Computed values

Measurements on ZrO2 (phase not stated) find an electron affinity of 2.5 eV. With DFT-PBEsol, we obtain for the (100) surface of ZrO2 [Pca21] (10.5 Å film) (remark: doubtful: the cells may differ in a second way, such as a distortion that only some of them made, so their differences needn't come from the stated change) an electron affinity (EA) of 3.79 eV.
Calculations on the (100) surface of Hg5Se4Te [I-4m2] (8.8 Å film) with DFT (r2SCAN) yield a valence band maximum below the vacuum level of 5.38 eV.
With DFT (r2SCAN), we obtain for La2CoIn8 [P4/mmm] a density of electronic states g(E) within roughly 0.4 eV on either side of the Fermi level of 0.448 states/eV per atom.
With PBE+D3(BJ), we obtain for ordered WS0.5Se1.5 [C2/m, monoclinic] a unit-cell parameter a of 25.88 Å, a unit-cell edge length b of 3.249 Å, a cell length c of 5.621 Å, a density of 9.148 g/cm3, an average nearest-neighbour interatomic distance of 2.470 Å and a β (conventional cell) of 102.0 °.
Calculations on AlBN2 [R3m, rhombohedral] with SevenNet-0 (machine-learned potential) yield a V/N of 8.2 Å^3/atom.
Calculations on a neutral O monovacancy (5-fold site) in BST50 [R3m, rhombohedral] (periodic cell with 40 atoms) with DFT-PBEsol yield an average outward displacement of the defect's nearest neighbors of 0.104 Å and a largest displacement of a host atom of 0.172 Å.
With DFT (r2SCAN), we obtain for a nanosheet of molybdenum diselenide an electron affinity (EA) of 4.04 eV.
With DFT-PBEsol, we obtain for a neutral V vacancy in MgV2O6 [C2/m] (27-atom cell) a net magnetic moment of the simulation cell (spin only) of 2.991 Bohr magnetons and a largest single-site spin moment (m_max) of 0.802 Bohr magnetons.
With PET-OMat-S (machine-learned potential), we obtain for a neutral interstitial C atom in C15b HfNi5 (Ni-rich limit, 24-atom supercell) an energy of formation of 1.10 eV.
Calculations on SnPb2Se2Te [Immm, orthorhombic] with DFT-PBEsol yield a unit-cell parameter a of 4.342 Å, a unit-cell edge length b of 6.151 Å, a cell length c of 13.06 Å, a density of 7.796 g/cm3, an average nearest-neighbour interatomic distance of 3.025 Å and a minimum nearest-neighbour distance of 2.990 Å.
Calculations on a sheet of MoSSe [P-3m1] (3 layers) with rev-vdW-DF2 (remark: doubtful) yield an electron affinity (EA) of 4.11 eV.
Experimentally, InP0.6As0.4 (alloy, F-43m) has a band gap of 0.93 eV (film, 4 K, photoluminescence). With DFT (LDA), we obtain for a neutral P monovacancy (site 1 of 3) in ordered InP0.6As0.4 [Cm, monoclinic] (periodic cell with 30 atoms) a computed maximum bandgap in the neighbourhood of the Fermi energy of 0.426 eV and a computed energy of the lowest unoccupied state relative to the highest occupied state of 0.000 eV.
Calculations on RuRh [P4/mmm, tetragonal] with LDA (VWN) yield a density of electronic states g(E) within roughly 0.4 eV on either side of the Fermi level of 1.079 states/eV per atom.
Calculations on the (1 0 0) TaWO4 surface [Cmmm, orthorhombic] (film 3.5 angstroms in thickness) with DFT-PBEsol yield a surface energy γ of 1.36 J m-2.
Calculations on the (1 0 0) Ga3As2Sb surface [I-4m2, tetragonal] (film 4.2 angstroms in thickness) with DFT-PBE yield an electron affinity (EA) of 3.93 eV.
Calculations on MgS2 [R-3m, rhombohedral] with DFT-PBE yield a computed minimum direct energy gap of 1.021 eV.
With RPBE, we obtain for the (11-20) ordered AlP0.5As0.5 surface [R-3m, rhombohedral] (film 12.7 angstroms in thickness) a density of electronic states g(E) within roughly 0.2 eV on either side of the Fermi level of 0.331 states/eV per atom.
Calculations on the (0 1 0) SrGa2In2 surface [Imm2, orthorhombic] (film 9.8 angstroms in thickness) with DFT-PBE yield an average nearest-neighbour interatomic distance of 2.902 Å, a geometric slab thickness excluding atomic radii of 7.941 Å and a minimum nearest-neighbour distance of 2.664 Å.
Calculations on the (10-10) InAlSe3 surface [R32, rhombohedral] (film 5.9 angstroms in thickness) with DFT-PBE yield an average nearest-neighbour interatomic distance of 2.430 Å, a geometric slab thickness excluding atomic radii of 7.037 Å and a minimum nearest-neighbour distance of 2.295 Å.
With r²SCAN+SOC, we obtain for the (1 1 0) radium surface [Im-3m, cubic] (film 17.9 angstroms in thickness) a surface energy γ of 0.28 J m-2.
Calculations on Hf at the Ta position in Ta2NbN3 [R32, rhombohedral] (1 out of 8) with DFT-PBE (remark: doubtful: it includes the strain energy of another functional's geometry) yield a substitution energy E_sub of -0.42 eV.
With hybrid DFT (HSE06), we obtain for Lu2TaNbO8 [P2, monoclinic] a computed band gap of 5.09 eV.
Calculations on the (0 1 0) Si2CGe surface [Cm, monoclinic] (film 6.8 angstroms in thickness) with DFT-PBEsol yield an average nearest-neighbour interatomic distance of 1.971 Å, a geometric slab thickness excluding atomic radii of 6.334 Å and a minimum nearest-neighbour distance of 1.793 Å.
As measured, TaPO5 (P21/c) has a volume of 14.08 Å³/atom (diffraction). With DFT-PBEsol, we obtain for TaPO5 [P4/nmm] a V/N of 11.9 Å^3/atom.